According to DFT (PBEsol), chalcostibite CuS$_{2}$Sb has a theoretical min. direct gap of 0.91 eV. Measurements on it find a smallest direct gap of 1.6 eV (300 K, optical absorption). At the optB86b-vdW level, AsK$_{3}$Nb$_{2}$Se$_{11}$ in Cc, no. 9 shows a volume per atom of 27.4 Å³/atom. Experimentally, it has a volume of 27.76 Å³/atom (diffraction). According to r2SCAN+D3, AgBiBr$_{6}$Cs$_{2}$ in Fm$\bar{3}$m, no. 225 has a maximum Gamma-point phonon wavenumber with the LO-TO correction of 180 cm^-1. According to OFR2, cotunnite-type PbBr2 in Pnma has an enthalpy of formation of -0.97 eV atom⁻¹. Measurements on it find a formation enthalpy of -277.4 kJ/mol (298 K). According to vdW-DF2, ilmenite FeTiO3 in R-3 has an enthalpy of formation of -2.53 eV atom⁻¹. Experiment gives it a formation enthalpy of -295.55 kcal/mol (298 K). At the G0W0 from HSE06 level, KSbSe2 in P-1 (on the r2SCAN+rVV10 structure) shows a theoretical band gap E$_{g}$ of 2.65 eV. At the r2SCAN+D3 level, rock-salt HfC in Fm-3m shows an a-axis length of 4.627 Å. In the lab, it shows a = 4.638 Å. According to HSEsol, CuP$_{2}$ in P2$_{1}$/c, no. 14 has a theoretical band gap E$_{g}$ of 1.48 eV. Experiment gives it a band gap of 1.55 eV (optical absorption edge at room temperature). According to SCAN, KYbSiS4 in P21 (remark: in its own antiferromagnetic order) has a net spin moment of 0.00 μ_B/atom. According to vdW-DF3-opt2, rock-salt ZrC in Fm-3m has an enthalpy of formation of -0.97 eV atom⁻¹. Experiment gives it a formation enthalpy of -45 kcal/mol, or -0.976 eV/atom (298 K). According to r2SCAN meta-GGA, FeLuO$_{3}$ orthoferrite has an a-axis length of 5.564 Å, a lattice parameter b of 7.556 Å and a c lattice constant of 5.195 Å. In experiments on it, a = 5.215, b = 5.554, c = 7.564 Å (orthorhombic perovskite, Pbnm setting, powder XRD, on the paper's own axes). At the PBE0 level, kyawthuite (BiO$_{4}$Sb) in C2/c, no. 15 (remark: of the electrons alone, at long wavelengths) shows a n of 2.14 and a birefringence Δn of 0.113. At the DFT (PBE) level, AuSe in C2/m shows a theoretical band gap E$_{g}$ of 0.37 eV. In the lab, it shows a band gap of 0.7 eV (β, bulk). According to SCAN, CSnTi$_{2}$ MAX phase has an enthalpy of formation of -0.83 eV atom⁻¹. According to PBE+U, distorted inverse spinel CuLiO$_{4}$V has an ε$_{s}$ of 18.0. Measurements on it find a static permittivity of 7.4 (single crystal, along a, 2 K, linear background of quasi-static polarisation loops). According to DFT-LDA, alpha-quartz-type GaAsO4 in P3121 has an enthalpy of formation of -1.74 eV atom⁻¹. When it is measured, the formation enthalpy is -240.6 kcal/mol (298 K). At the rVV10 level, half-Heusler TiPtSn in F-43m shows an enthalpy of formation of -0.75 eV atom⁻¹. According to DFT (PBEsol), B$_{2}$Mg$_{3}$O$_{6}$ in Pnnm, no. 58 has an ε$_{s}$ of 7.5. Experimentally, it has a static permittivity of 7.2 (ceramic, at 16 GHz). At the DFT-LDA level, rock-salt TiN in Fm-3m (remark: the same as without the splitting, since it is a metal in LDA) shows a maximum Gamma-point phonon wavenumber with the LO-TO correction of 553 cm^-1. According to RPBE, D-type Er$_{2}$S$_{3}$ (remark: 4f levels left out) has a theoretical min. direct gap of 1.65 eV. Measurements on it find a band gap of 2.58 eV (monoclinic, single crystal). According to HSE06 hybrid DFT, double perovskite Ba$_{2}$MgO$_{6}$W has an a-axis length of 8.099 Å. When it is measured, a = 8.108 Å (diffraction). According to HSE06 hybrid DFT, FeLa$_{4}$S$_{10}$Sb$_{2}$ in Pbcm, no. 57 has an a-axis length of 15.040 Å, a lattice parameter b of 7.639 Å and a c lattice constant of 13.383 Å. As measured, it has a = 15.066, b = 7.59, c = 13.341 Å (293 K, diffraction, on the paper's own axes). According to RPBE, zinc-blende BP in F$\bar{4}$3m, no. 216 has a volume per atom of 12.0 Å³/atom. Experiment gives it a volume of 11.68 Å³/atom (diffraction). At the HSE06 hybrid DFT level, hexagonal perovskite Ba$_{5}$Nb$_{4}$O$_{15}$ shows a volume per atom of 14.3 Å³/atom. Experiment gives it a volume of 14.28 Å³/atom (298 K, diffraction). At the revPBE level, rutile F$_{2}$Fe shows an orientation-averaged shear modulus G of 30.0 GPa, a Young's modulus of a randomly oriented polycrystal of 80.5 GPa, a ν$_{iso}$ of 0.340, an elastic stiffness c11 of 104 GPa, an elastic stiffness c12 of 73.2 GPa and an elastic stiffness c13 of 68.6 GPa. Measurements on it find a C11 of 126.5 GPa (1.5 K), a C12 of 98.7 GPa (at 1.5 K) and a C13 of 93 GPa (at 1.5 K). At the DFT-LDA level, hexagonal AlCe$_{3}$ shows an enthalpy of formation of -0.10 eV atom⁻¹. When it is measured, the formation enthalpy is -108 kJ/mol (powder, 300 K, direct isoperibol calorimetry). According to PET-OMat, Reuss's bound at 300 K, on a structure that the potential relaxed and DFT didn't, lawsonite (CaAl$_{2}$Si$_{2}$O$_{7}$(OH)$_{2}$·H$_{2}$O) in Cmcm, no. 63 has a bulk elastic modulus of 110 GPa. At the HSEsol level, LaNiO$_{2}$ in P4/mmm, no. 123 shows a spin moment at the Ni site of 1.07 μB. According to vdW-DF2, wolframite-type MgWO4 in P2/c has an enthalpy of formation of -2.82 eV atom⁻¹. Measurements on it find a formation enthalpy of -345.2 kcal/mol (298 K). According to DFT-LDA, B$_{2}$CNi$_{2}$Y in I4/mmm, no. 139 has a volume per atom of 10.3 Å³/atom. At the B3LYP level, cubic CeO$_{2}$ shows a maximum Gamma-point phonon wavenumber with the LO-TO correction of 561 cm^-1 and a ν$_{LO}$(Γ) of 561 cm^-1. When it is measured, the zone-centre LO phonon is 585 cm⁻¹ (fluorite). According to AM05, bixbyite In$_{2}$O$_{3}$ has an elastic stiffness c33 of 237 GPa, an elastic stiffness c44 of 60.2 GPa and an elastic stiffness c66 of 60.2 GPa.